Calculated properties

* YTaO4 (space group Cmc21): HSE06 formation energy -3.37 eV per atom [lab value: YTaO4 (M' monoclinic, P2/c): formation enthalpy = -2067 kJ/mol (powder, 298 K, oxide melt solution calorimetry with literature oxide enthalpies)]